hexagonal BaCuP (space group P6₃/mmc), under uniaxial strain of -0.5% in the [0001] direction; PET-OMat-S (machine-learned potential); cell volume per atom: 24 A^3/atom
monoclinic CoNi₃Pt₂ (space group Cm), (100) in-plane biaxial strain of +1.6%; DFT-PBEsol; cell volume per atom: 12 A^3/atom
hexagonal Al₅GaN₆ (space group P6̄m2); PET-OMat-S (machine-learned potential); cell volume per atom: 10 A^3/atom
vacancy-ordered double perovskite cesium hexachlorohafnate, (110) in-plane biaxial strain of +3%; DFT-PBEsol; cell volume per atom: 32 A^3/atom
Cs2TlNiF6 (space group Fm-3m); DFT-PBE; cell volume per atom: 19 A^3/atom
AlB2-type YB2 (space group P6/mmm); DFT-PBEsol; cell volume per atom: 12 A^3/atom; vs experiment: volume 11.98 Å³/atom (diffraction)
trigonal AlN₂Y (space group P3m1); MACE-MPA-0 (machine-learned potential); cell volume per atom: 14 A^3/atom
rhombohedral Cu₂O (dicopper oxide) (space group R3̄m), under uniaxial strain of -1.2% in the [11̄00] direction; DFT-PBEsol; cell volume per atom: 20 A^3/atom; vs experiment: unstrained Cu2O (Pn-3m): volume 12.97 Å³/atom (diffraction)
tetragonal CsLiO₆Ta₂ (space group P4/mmm); SevenNet-0 (machine-learned potential); cell volume per atom: 13 A^3/atom
monoclinic Ge₂Pt₃Zn₃ (space group Pm), (001) in-plane biaxial strain of -2.4%; DFT-r2SCAN (remark: doubtful: it relaxed to a cell whose proportions differ from the given one's by over 8%); cell volume per atom: 16 A^3/atom
HfTi (space group Pm-3m); DFT-PBE; cell volume per atom: 20 A^3/atom
hexagonal C₂NbV (space group P6̄m2); DFT-PBEsol; cell volume per atom: 10 A^3/atom
α-LiNOSi; r²SCAN+D3(BJ)-ATM; cell volume per atom: 10 A^3/atom
rhombohedral AlGaIn₂O₆ (space group R3), at 9 gigapascals; DFT-PBEsol; cell volume per atom: 10 A^3/atom
rhombohedral Pt₂SiTeY₂ (space group R3m); PET-OMat-S (machine-learned potential); cell volume per atom: 23 A^3/atom
trigonal HfS₄Zr (space group P3̄m1), (0001) in-plane biaxial strain of +3%; SevenNet-l3i5+D3(BJ) (machine-learned potential); cell volume per atom: 23 A^3/atom